DFT results

When the neutral point defect Vac_Ga (next to 4 N) in GaAl₃N₃P [Cm] (cell size N_atoms = 32) is calculated with PBEsol (remark: doubtful: the moment doesn't fit the electron count, so bands are partly filled on this k-mesh), the computed largest energy gap near the Fermi level is 0.604 eV and the computed ε(lowest unoccupied) − ε(highest occupied) is 0.000 eV.

We ran r2SCAN on the neutral point defect Te_Se in ordered Mg₀.₂₅Hg₀.₇₅Se₀.₅Te₀.₅ [Cmm2] (cell size N_atoms = 32) and found that its computed largest energy gap near the Fermi level is 0.300 eV and its computed ε(lowest unoccupied) − ε(highest occupied) is 0.300 eV.

In the lab, undoped MgGeO3 (Pbca) shows an optical gap of 5.68 eV (polycrystal, 295 K, diffuse reflectance). When the point defect Sc_Mg (site 2 of 2) in clinopyroxene MgGeO₃ [C2/c] (sublattice concentration 1/8) is calculated with MS-B86bl, the computed largest energy gap near the Fermi level is 2.946 eV and the computed ε(lowest unoccupied) − ε(highest occupied) is 0.000 eV.

We ran DD-PBE0 on a neutral Cd vacancy (site 1 of 6) in Cd2SeTe [Pmm2] (24-atom cell) (remark: doubtful: the moment doesn't fit the electron count, so bands are partly filled on this k-mesh) and found that its computed largest energy gap near the Fermi level is 0.905 eV, its computed ε(lowest unoccupied) − ε(highest occupied) is 0.000 eV, its total magnetization of the cell is 0.501 μB and its largest local magnetic moment (spin contribution) is 0.092 μB.

We ran HISS on the point defect Cs_K in KAg₂AlF₆ [R3̄] (sublattice concentration 1/4) and found that its computed largest energy gap near the Fermi level is 5.514 eV and its computed ε(lowest unoccupied) − ε(highest occupied) is 5.514 eV.

As measured, undoped CuBS2 (I-42d) has a band gap of 3.61 eV (powder, UV-Vis diffuse reflectance). We ran r2SCAN on Zn substituting for B in CuBS2 [I-42d] (1 in 10) and found that its computed largest energy gap near the Fermi level is 2.112 eV and its computed ε(lowest unoccupied) − ε(highest occupied) is 0.000 eV.

When P substituting for N (site 1 of 6) in YTa3N6 [P21/m] (2.78% P) is calculated with r2SCAN+SOC, the computed largest energy gap near the Fermi level is 0.713 eV and the computed ε(lowest unoccupied) − ε(highest occupied) is 0.713 eV.

When the neutral point defect Ga_P (site 4 of 4) in ordered Ga₀.₈₇₅Al₀.₁₂₅P₀.₅As₀.₅ [R3m] (cell size N_atoms = 48) is calculated with HSE06 (remark: doubtful: the moment doesn't fit the electron count, so bands are partly filled on this k-mesh), the computed largest energy gap near the Fermi level is 0.848 eV, the computed ε(lowest unoccupied) − ε(highest occupied) is 0.000 eV, the total magnetization of the cell is 1 μB and the largest local magnetic moment (spin contribution) is 0.128 μB.

When the neutral point defect Vac_S (site 1 of 7) in ordered Cd₀.₈₇₅Hg₀.₁₂₅S₀.₈₇₅Se₀.₁₂₅ [R3m] (cell size N_atoms = 48) is calculated with LC-ωPBE, the computed largest energy gap near the Fermi level is 5.691 eV and the computed ε(lowest unoccupied) − ε(highest occupied) is 5.691 eV.

When Li₂SO₄ [Cmcm] is calculated with HSE06, the computed largest energy gap near the Fermi level is 8.300 eV and the computed ε(lowest unoccupied) − ε(highest occupied) is 8.300 eV.

When the point defect Be_Sn in Sr2PbO4-type Cd₂SnO₄ (sublattice concentration 1/4) is calculated with AK13 (remark: doubtful), the computed largest energy gap near the Fermi level is 0.729 eV.

When Mg substituting for Fe in LiLa2FeO6 [R-3] (1 in 4) is calculated with HSE06 (remark: not the ground state), the computed largest energy gap near the Fermi level is 0.874 eV, the computed ε(lowest unoccupied) − ε(highest occupied) is 0.785 eV, the total magnetization of the cell is 6 μB and the largest local magnetic moment (spin contribution) is 2.747 μB.

We ran HSE06 on the point defect Ta_Mg in calcium titanate-type MgAl₂O₄ (sublattice concentration 1/10) and found that its computed largest energy gap near the Fermi level is 4.851 eV, its computed ε(lowest unoccupied) − ε(highest occupied) is 1.776 eV, its total magnetization of the cell is 1 μB and its largest local magnetic moment (spin contribution) is 0.532 μB.

When the point defect Br_Se (site 6 of 6) in ordered W₀.₂₅Mo₀.₇₅Se₁.₅Te₀.₅ [Cm] (sublattice concentration 1/12) is calculated with HSE06+D3(BJ), the computed largest energy gap near the Fermi level is 0.674 eV and the computed ε(lowest unoccupied) − ε(highest occupied) is 0.000 eV.

We ran HSE06 on MgPb₃S₄ [R3̄m] and found that its computed largest energy gap near the Fermi level is 0.807 eV and its computed ε(lowest unoccupied) − ε(highest occupied) is 0.807 eV.

When the point defect Pb_Sn in Na₂CoSnO₄ [P2/m] (sublattice concentration 1/4) is calculated with evGW0@r2SCAN, the computed largest energy gap near the Fermi level is 1.421 eV and the computed ε(lowest unoccupied) − ε(highest occupied) is 1.421 eV.

When KZrF₅ [Immm] is calculated with HSE06, the computed largest energy gap near the Fermi level is 8.388 eV and the computed ε(lowest unoccupied) − ε(highest occupied) is 8.388 eV.

We ran HSE06 on the point defect In_Pb (site 1 of 3) in SrPb₃Ti₄O₁₂ [Amm2] (sublattice concentration 1/6) (remark: doubtful) and found that its computed largest energy gap near the Fermi level is 1.275 eV.

When the point defect Zn_Cd (site 3 of 4) in ordered Mg₀.₂Cd₀.₈S₀.₄Te₀.₆ [R3m] (dopant: Zn, 8.33%) is calculated with HSE06, the computed largest energy gap near the Fermi level is 0.908 eV and the computed ε(lowest unoccupied) − ε(highest occupied) is 0.908 eV.

When the point defect Fe_Sb in Sb₂Se₂Te [R3̄m] (sublattice concentration 1/14) is calculated with evGW0@r2SCAN, the computed largest energy gap near the Fermi level is 0.739 eV and the computed ε(lowest unoccupied) − ε(highest occupied) is 0.739 eV.

Measurements on Mg0.5Zn0.5O (alloy) find a band gap of 4.5 eV (film). When the neutral point defect Vac_O (next to 3 Mg and 1 Zn) in ordered Mg₀.₅Zn₀.₅O [P6₃mc] (cell size N_atoms = 32) is calculated with LDA, the computed largest energy gap near the Fermi level is 1.203 eV and the computed ε(lowest unoccupied) − ε(highest occupied) is 1.203 eV.

When Cu₂MnZrS₄ [Fmm2] is calculated with BEEF-vdW, the computed largest energy gap near the Fermi level is 1.031 eV and the computed ε(lowest unoccupied) − ε(highest occupied) is 1.031 eV.

When CaAgTaS₄ [Cmcm] is calculated with SCAN0, the computed largest energy gap near the Fermi level is 3.667 eV and the computed ε(lowest unoccupied) − ε(highest occupied) is 3.667 eV.

We ran PBEsol0 on Ta substituting for Hf in CsRbAg2HfSe4 [P2] (1 in 4) and found that its computed largest energy gap near the Fermi level is 1.908 eV, its total magnetization of the cell is 1 μB and its largest local magnetic moment (spin contribution) is 0.533 μB.

When the neutral point defect Hᵢ in YTl₂GaI₆ [R3] (cell size N_atoms = 30) is calculated with HSE06, the computed largest energy gap near the Fermi level is 1.251 eV, the computed ε(lowest unoccupied) − ε(highest occupied) is 1.213 eV, the total magnetization of the cell is 1 μB and the largest local magnetic moment (spin contribution) is 0.317 μB.

When the point defect Cl_S in CdGaAsS [R3m] (sublattice concentration 1/13) is calculated with HSE06, the computed largest energy gap near the Fermi level is 1.202 eV and the computed ε(lowest unoccupied) − ε(highest occupied) is 0.000 eV.

When KSb2Se4 [P-1] is calculated with r2SCANh, the computed largest energy gap near the Fermi level is 1.568 eV and the computed ε(lowest unoccupied) − ε(highest occupied) is 1.568 eV.

When ordered Mg₀.₂₅Zn₀.₇₅S₀.₂₅Te₀.₇₅ [Amm2] is calculated with HSE06, the computed largest energy gap near the Fermi level is 1.422 eV and the computed ε(lowest unoccupied) − ε(highest occupied) is 1.422 eV.

When the neutral point defect Vac_O in Sn₂OF₂ [C2/m] (cell size N_atoms = 30) is calculated with HSE06, the computed largest energy gap near the Fermi level is 1.853 eV and the computed ε(lowest unoccupied) − ε(highest occupied) is 1.853 eV.

When Sn substituting for In (site 2 of 3) in In2AlP3 [C2] (1 in 16) is calculated with HSE06, the computed largest energy gap near the Fermi level is 1.976 eV and the computed ε(lowest unoccupied) − ε(highest occupied) is 0.000 eV.

In experiments on MgMoO4 (C2/m), the optical gap is 4.97 eV (the energy at which the edge's Urbach tails converge, from 100 to 500 K, by optical absorption, on a single crystal). We ran HISS on β-MgMoO₄ and found that its computed largest energy gap near the Fermi level is 6.233 eV and its computed ε(lowest unoccupied) − ε(highest occupied) is 6.233 eV.

Experimentally, AgCNS (C2/c) has a band gap of 3.4 eV (powder, nanostructure, diffuse reflectance). We ran r2SCAN on the point defect B_C in monoclinic AgCNS (sublattice concentration 1/8) (remark: doubtful: it relaxed to a cell whose proportions differ from the given one's by over 8%) and found that its computed largest energy gap near the Fermi level is 2.658 eV and its computed ε(lowest unoccupied) − ε(highest occupied) is 0.000 eV.